- orthorhombic Ba2YGaTe5 [Cmc2_1]: r2SCAN ρ_calc 5.44 g/cm^3, energy above the lowest-energy combination of other phases 7 meV per atom, cohesive energy E_c 4.04 eV atom⁻¹
- orthorhombic Li2BaSi [Pmmn]: G0W0 from r²SCAN G0W0 electron lifetime at 2 eV 6.4 fs, single-shot GW inelastic MFP of excited electrons at 2 eV 2.8 nm, single-shot GW inelastic MFP of excited electrons at 5 eV 0.6 nm, quasihole lifetime at 2 eV from one-shot GW 3.5 fs, G0W0 hole inelastic mean free path at 2 eV 1.1 nm
- monoclinic Cu2CdSiTeS3 [Cm]: HSE06 calculated smallest direct gap 1.83 eV
- cubic AlN [F-43m]: G0W0 from r²SCAN calculated direct QP gap (G₀W₀+SOC) 6.33 eV, calculated E_g,dir − E_g (G0W0+SOC) 0.98 eV
- monoclinic InGa2Te3 [C2/m]: r²SCAN+rVV10 net spin moment 0.00 μ_B/atom
- YIn3N4 [Cm]: HSE06 calculated smallest direct gap 1.38 eV
- tetragonal Cr2Ru [I4/mmm]: PBEsol ρ_calc 9.45 g/cm^3, energy above the lowest-energy combination of other phases 124 meV per atom, density of states at the Fermi level 1.29 per eV per atom
- InAl2P3 [Cc]: Boltzmann equation in r²SCAN+rVV10 coherence fraction κ_C/(κ_P + κ_C) at room temperature from r2SCAN BTE calculations 0.47 %, κ_L,max/κ_L,min at room temperature (r2SCAN, BTE) 1.20, smallest principal value of the lattice thermal conductivity tensor at room temperature from the Boltzmann transport equation with r²SCAN 22.31 W/m·K, mean relative spectral width of the phonon modes at room temperature from Boltzmann transport theory at the r²SCAN level 0.50 %, average lattice thermal conductivity at room temperature (r2SCAN+rVV10) 24.8 W/m·K
- rhombohedral PtRhTe3 [R-3m]: r²SCAN+D4 ρ_calc 9.51 g/cm^3, energy above the lowest-energy combination of other phases 104 meV per atom, density of states at the Fermi level 0.30 per eV per atom
- monoclinic BaTh2S5 [P2_1/c]: r²SCAN+rVV10 net spin moment 0.00 μ_B/atom
- orthorhombic Ag2GeS3 [Cmc2_1]: r2SCAN volume per atom 22.4 Å³ per atom; vs measured: volume = 22.06 Å³/atom (diffraction)
- orthorhombic GeSeS [I2_12_12_1]: r²SCANh static dielectric constant 8.2